{"formula": "RbTl₅Cl₅Br", "sg": "No. 47", "case": "-2.4% biaxial strain in the (001) plane", "xc": "PW91", "theoretical band gap [eV]": 2.4}
{"formula": "body-centered cubic K", "lab value": "volume = 75.62 Å³/atom (diffraction)", "xc": "PET-MAD-S 1.6 (machine-learned potential)", "volume [Å³/atom]": 75}
{"formula": "OsTiP", "sg": "No. 189", "case": "-2% biaxial strain in the (10-10) plane", "xc": "PBE", "remark": "doubtful: the average over energy may be far from the value at the Fermi level itself, and can even change the other way", "density of states within about 0.2 eV of the Fermi level [states/eV per atom]": 0.710}
{"formula": "Pt", "lab value": "shear modulus = 61.2 GPa (fcc), Young's modulus = 168 GPa (isotropic), C11 = 346.7 GPa (cubic, single crystal), C12 = 251 GPa (fcc), C44 = 76.5 GPa (single crystal, 300 K)", "xc": "EAM (force field)", "shear modulus (Hill average) [GPa]": 62.09, "Young's modulus (Hill average) [GPa]": 173.5, "elastic constant C11 [GPa]": 341.7, "elastic constant C12 [GPa]": 249.9, "elastic constant C44 [GPa]": 76.03}
{"formula": "NbLuSe₆", "sg": "No. 6", "case": "at 1 GPa", "xc": "PBE+D3(BJ)", "lattice constant a [Å]": 5.261, "lattice constant b [Å]": 3.550, "lattice constant c [Å]": 9.373, "density [g/cm³]": 7.073, "mean distance to the nearest neighbour [Å]": 2.595, "shortest distance from Se to its first shell of neighbours [Å]": 2.417}
{"formula": "Bi4O4TeSe", "sg": "Cmmm", "xc": "r2SCAN", "volume [Å³/atom]": 20}
{"formula": "In₄PAs₂Sb", "sg": "No. 8", "case": "-2.25% biaxial strain in the (001) plane", "xc": "PBEsol", "longest distance from Sb to its first shell of neighbours [Å]": 2.765, "strain normal to the (001) plane [%]": 2.134}
{"formula": "V₃Zr₂N₅", "sg": "No. 166", "case": "-2.25% uniaxial strain along [0001], other dimensions held", "xc": "PBE", "density of states within about 0.2 eV of the Fermi level [states/eV per atom]": 0.706, "energy relative to the unstrained cell [meV/atom]": 6.692, "uniaxial stress, positive in tension [GPa]": -10.06}
{"formula": "ZrSc3N4", "sg": "Pm-3m", "xc": "PBEsol", "volume [Å³/atom]": 11}
{"formula": "AlGa₅Sb₆", "sg": "No. 21", "xc": "PET-OMat-S (machine-learned potential)", "volume [Å³/atom]": 30}
{"formula": "anatase-type SnO₂", "lab value": "SnO2 (rutile, P42/mnm): electronic permittivity = 4 (directional average)", "xc": "PBEsol", "lowest optical phonon at the zone centre (negative if imaginary) [cm⁻¹]": 145.9, "mean electronic relative permittivity": 4.183}
{"formula": "NaCl-type InSb", "lab value": "InSb (F-43m): volume = 34.12 Å³/atom (diffraction)", "xc": "PBEsol", "volume [Å³/atom]": 28}